C20H14F4O4 (P-1): calculated and measured properties

### Volume
| source | value | notes |
|---|---|---|
| rVV10 | 9.848 Å³/atom | calculated |
| HSE06+D3(BJ) | 10.27 Å³/atom | calculated |
| r2SCAN+rVV10 | 9.49 Å³/atom | calculated |
| r2SCAN+D3(BJ) | 9.867 Å³/atom | calculated |
| lab | 10.13 Å³/atom | 203 K, diffraction |
| lab | 10.56 Å³/atom | 203 K, diffraction |